Calculated properties

Compound & Space group & lab value & Method & Result \\
\hline
Cr12BeGeO21 & R3 & - & r²SCAN+U & mass density 5.16 g cm⁻³; energy above the lowest-energy combination of other phases 38 meV per atom \\
NiRb2P2 & Cmcm & - & DFT-r2SCAN & maximum local magnetic moment 0.15 μ_B; volume magnetization μ_0M 0.05 T; absolute spin polarisation at the Fermi level 46 % \\
Cr2Ba4S4I5 & I4/m & - & r²SCAN+rVV10 & mass density 4.78 g cm⁻³; energy above the lowest-energy combination of other phases 58 meV per atom; cohesive energy per atom 4.18 eV/atom \\
FeLiP2S6 & C2 & - & r²SCAN+rVV10 & mass density 2.65 g cm⁻³; energy above the lowest-energy combination of other phases 0 meV per atom; cohesive energy per atom 3.78 eV/atom \\
alpha-NaFeO2-type HfSrN2 & R-3m & - & HSE06 under pressure (with r²SCAN's cells and pressures) & volume deformation potential a_V of the smallest direct HSE06 gap 2.07 eV \\
Rh5Nb4As5 & I-4 & - & DFT-r2SCAN & formation energy from the elements -0.65 eV/atom \\
ScBiK2Te4 & P2/m & - & DFT-HSE06 & net magnetic moment μ 0.00 Bohr magnetons per atom \\
CuBS2 & C222 & CuBS2 (I-42d): optical gap 3.61 eV (at an unstated temperature, by diffuse reflectance, on a powder) & DD-r²SCANH with spin-orbit coupling & calculated band gap 2.73 eV \\
Sn3NdSb5 & P3m1 & - & DFT-PBEsol & mass density 6.87 g cm⁻³; N(E_F) 0.14 per eV per atom \\
Zn3Tm & Pnma & - & DFT-r2SCAN & average volume per atom 17.4 Å³/atom \\
KAuO & I4/mmm & - & DFT-PBE & average volume per atom 22.8 Å³/atom \\
Sc7As3 & P63mc & - & DFT-r2SCAN & formation energy from the elements -0.99 eV/atom \\
UO2(OH) & Pna21 & - & r²SCAN+rVV10 & maximum local magnetic moment 0.89 μ_B; volume magnetization μ_0M 0.00 T; energy by which FM order is favored over the best competing order -9 meV per magnetic atom \\
SnLiF3 & P63mc & - & HSE06+D3 & net magnetic moment μ 0.00 Bohr magnetons per atom \\
TcK2Cl6 & Fm-3m & - & r²SCAN+rVV10 & net magnetic moment μ 0.00 Bohr magnetons per atom \\
Fe2S & Pnma & - & r²SCAN+rVV10 & formation energy from the elements -0.07 eV/atom \\